{"compound": "Y₃GeSi₅", "space_group": "#189", "method": "r2SCAN", "atomic volume [Å^3/atom]": 19.5}
{"compound": "PbSnO₄", "space_group": "#65", "method": "HSE06", "calculated lowest direct bandgap [eV]": 1.41, "density [g/cm^3]": 8.36, "E_compound − E_competing phases [meV per atom]": 17}
{"compound": "KNaCuAsSe₄", "space_group": "#82", "method": "r2SCAN+rVV10", "atomic volume [Å^3/atom]": 25.9}
{"compound": "Co₃P", "space_group": "#63", "method": "r2SCAN", "ΔHf [eV per atom]": -0.23}
{"compound": "Ba₄Pt₃Si₁₆P₄", "space_group": "#161", "system": "spin-paired calculation", "method": "r2SCAN+rVV10", "ΔHf [eV per atom]": -0.50}
{"compound": "CsBi₃Ge₂As₆O₂₄", "space_group": "#147", "system": "temperature: 300", "method": "HSE06", "c-axis lattice thermal conductivity at 300 K from the Boltzmann transport equation with HSE06 [W m-1 K-1]": 1.28}
{"compound": "(NO)(BF4)", "space_group": "Pnma", "method": "the Bethe-Salpeter equation for an X-ray absorption spectrum (on r2SCAN's bands)", "BSE absorption cross-section at the first N K-edge peak [Mb]": 17.19}
{"compound": "Ca₂(O₂)Cl₂", "space_group": "#12", "method": "r2SCAN+rVV10", "incompressibility [GPa]": 29}
{"compound": "ScCoSi3", "space_group": "Cmmm", "method": "r2SCAN", "net spin moment [μB per atom]": 0.00}
{"compound": "Mg₄Ga₂SiB₂", "space_group": "#187", "method": "r2SCAN", "incompressibility [GPa]": 76}
{"compound": "Bi₂GeO₅", "space_group": "#36", "method": "HSE06 with spin-orbit coupling", "HSE06 spin-splitting energy ΔE at the CBM [meV]": 0.000, "linear-in-k spin-splitting parameter of the conduction band edge from HSE06 [eV Å]": 0.18, "Rashba contribution to the spin texture at the conduction band edge (HSE06) [%]": 3, "proportion of conduction band edge spin polarization along one axis, HSE06 hybrid functional [%]": 66, "HSE06 overall share of conduction-band-edge spins along a single axis [%]": 66, "HSE06 VBM valley splitting [meV]": 0.000}
{"compound": "Sr₃Pd", "space_group": "#62", "method": "r2SCAN", "density [g/cm^3]": 3.89, "E_compound − E_competing phases [meV per atom]": 12, "atomization energy per atom [eV per atom]": 2.72, "electronic density of states at the Fermi level N(EF) [per eV per atom]": 0.56}
{"compound": "Er₂Cu₂In", "space_group": "#127", "method": "r2SCAN", "ΔHf [eV per atom]": -0.46}
{"compound": "Tl₂Hg₃S₄", "space_group": "#15", "method": "r2SCAN+rVV10", "ΔHf [eV per atom]": -0.31}
{"compound": "ZnAlSbTe", "space_group": "#160", "system": "temperature: 300", "method": "Boltzmann equation in the hybrid HSE06", "average lattice thermal conductivity at 300 K (HSE06) [W m-1 K-1]": 15.3, "smallest eigenvalue of κ_lat (HSE06, phonon BTE, T = 300 K) [W m-1 K-1]": 14.34, "ratio of maximum to minimum directional lattice thermal conductivity at 300 K from the Boltzmann transport equation with HSE06": 1.10, "mode-averaged relative phonon linewidth ⟨Γ/ω⟩ (HSE06 + BTE, 300 K) [%]": 0.63, "off-diagonal fraction κOD/κL at 300 K from phonon Boltzmann transport at the HSE06 level [%]": 0.28}
{"compound": "Cu4CdZnO8", "space_group": "I-4m2", "method": "strained cells' stresses (r2SCAN)", "longitudinal (P-wave) modulus fed into AMSET [GPa]": 105}
{"compound": "Hf2CdN", "space_group": "P63/mmc", "method": "r2SCAN", "atomic volume [Å^3/atom]": 16.7}
{"compound": "SrAl₂C₂", "space_group": "#164", "system": "wavelength: 405, thickness: 400, diameter: 20, bias: 0.8, gap: HSE06, bands: semilocal", "method": "a photodiode's simulation (drift-diffusion, with HSE06's gap and AMSET on r2SCAN's bands)", "PD bandwidth [GHz]": 20.52, "quantum efficiency under 405 nm illumination [%]": 100, "product of 3 dB bandwidth and QE [GHz]": 20.52, "saturation photocurrent density [A/cm²]": 3953.9}
{"compound": "InGa3As4", "space_group": "P-43m", "method": "r2SCAN", "incompressibility [GPa]": 68}
{"compound": "Sc₂SiBSe", "space_group": "#160", "method": "PBEsol", "atomic volume [Å^3/atom]": 15.4}
{"compound": "norbergite-type Al₃BO₆", "method": "HSE06", "atomic volume [Å^3/atom]": 8.2}
{"compound": "YBiCl₆", "space_group": "#146", "method": "PBEsol", "density [g/cm^3]": 3.17, "E_compound − E_competing phases [meV per atom]": 6}
{"compound": "ordered Sn₀.₇₅Ge₀.₂₅", "space_group": "#122", "system": "temperature: 300", "method": "r2SCAN", "4ph scattering rate Γ_4ph normalised by the total rate for heat-carrying modes at 300 K (BTE with r2SCAN force constants) [%]": 13.0, "mean free path above which phonons carry half of the heat at 300 K (Boltzmann transport, r²SCAN) [nm]": 484.9}
{"compound": "Ac2Cu2O5", "space_group": "Ima2", "method": "r2SCAN+U", "remark": "the magnetic order is undecided", "net spin moment [μB per atom]": 0.11}
{"compound": "LiRu₇Rh₄", "space_group": "#187", "system": "spin-orbit: if heavy", "method": "phonons alone in r2SCAN, at 300 K", "phonon-limited electrical resistivity at 300 K (r2SCAN, including any spin-orbit correction) [uOhm cm]": 10.74, "conduction-electron mean free path at 300 K calculated with r2SCAN plus any correction for spin-orbit interaction [nm]": 6.6}
{"compound": "beta-BeO", "method": "an optimally tuned hybrid (PBE-based)", "calculated direct–fundamental bandgap difference (optimally tuned hybrid functional) [eV]": 0.04, "tuned fraction of short-range exact exchange [%]": 36.9, "quadratic spread of the Wannier function used to tune the functional [Å²]": 0.82}
{"compound": "ScAlO₃", "space_group": "#12", "method": "r2SCAN, at 300 K with vibrations", "V(300 K) from r2SCAN with phonon contributions [Å^3/atom]": 11.33, "measured": "ScAlO3 (Pnma): volume 9.30 Å³/atom (293 K, diffraction)"}
{"compound": "K3Au2", "space_group": "P42/mnm", "method": "r2SCAN", "net spin moment [μB per atom]": 0.00}
{"compound": "ilmenite-type NiMnO₃", "method": "r2SCAN+U, Reuss's bound at 300 K", "Reuss-averaged bulk modulus at 300 K from r2SCAN with a Hubbard U correction [GPa]": 196.1}
{"compound": "NaLaAl₄Si₄", "space_group": "#12", "method": "r2SCAN", "density [g/cm^3]": 2.95, "E_compound − E_competing phases [meV per atom]": 10, "atomization energy per atom [eV per atom]": 4.08, "electronic density of states at the Fermi level N(EF) [per eV per atom]": 0.07}
{"compound": "MgSi₁₀C₁₀", "space_group": "#156", "system": "(10-11) face", "method": "r2SCAN", "remark": "may be polar", "specific surface energy [J/m2]": 3.38}
{"compound": "Ge₄SbPTe₄", "space_group": "#160", "method": "r2SCAN", "G [GPa]": 22, "elastic modulus [GPa]": 54}